[LDA] Pb2FeCoO6 (Fm-3m): theoretical VBM–CBM gap = 0.00 eV
[PBE] Al2Cu intermetallic (P-3m1), biaxially strained by +1.5% in the (11-20) plane: theoretical VBM–CBM gap = 0.00 eV; vs expt.: unstrained Al2Cu (Al2Cu type, I4/mcm): band gap 0 eV (a metal, no gap)
[PBE] Sc2InN3 (C2/m), C2/m order with 44% unlike pairs: theoretical VBM–CBM gap = 1.09 eV
[PBEsol] RhCu2Al2 intermetallic (R3m), lattice fixed to that of NiCu2Al2: theoretical VBM–CBM gap = 0.00 eV
[HSE06] ZrSnS4 (zirconium tin sulfide) (P-3m1): theoretical VBM–CBM gap = 1.55 eV
[LDA] Al2 As1 Ga1 P2 (P3m1), biaxially strained by +1.5% in the (10-10) plane: theoretical VBM–CBM gap = 1.02 eV
[HSEsol] C1 O6 Si2 (C222): theoretical VBM–CBM gap = 7.77 eV
[PBE] ordered KTa0.5Nb0.5O3 (P4mm), +1.5% [100] uniaxial strain: theoretical VBM–CBM gap = 1.55 eV; vs expt.: unstrained KTa0.5Nb0.5O3 (alloy): band gap 3.6 eV
[LDA] NbMoSn2S8 (niobium molybdenum tin sulfide) (Pmm2), +2.25% biaxial strain parallel to (010), zero out-of-plane strain: theoretical VBM–CBM gap = 0.00 eV
[HSE06@PBE] As2 Ge1 K2 (Ibam), +3% biaxial strain parallel to (001), zero out-of-plane strain: theoretical VBM–CBM gap = 1.50 eV
[HSEsol] ordered InCl0.75Br0.25 (P4/mmm): theoretical VBM–CBM gap = 1.32 eV
[PW91] NiAs-type molybdenum mononitride (P6_3/mmc), biaxially strained by +2.25% in the (11-20) plane: theoretical VBM–CBM gap = 0.00 eV; vs expt.: unstrained MoN (P63mc): band gap 0 eV (a metal, no gap)
[HSE06@PBE] CdSn2ZnO4 (P4mm), at 3 GPa: theoretical VBM–CBM gap = 1.61 eV
[HSE06@PBE] C2 Cs1 Lu1 O6 (C2/c): theoretical VBM–CBM gap = 6.55 eV
[HSE06@PBE] Ga8Te2Se5S (P3m1), -0.5% uniaxial strain along [11-20]: theoretical VBM–CBM gap = 0.99 eV
[HSE06] AlScInN3 (P3m1): theoretical VBM–CBM gap = 2.90 eV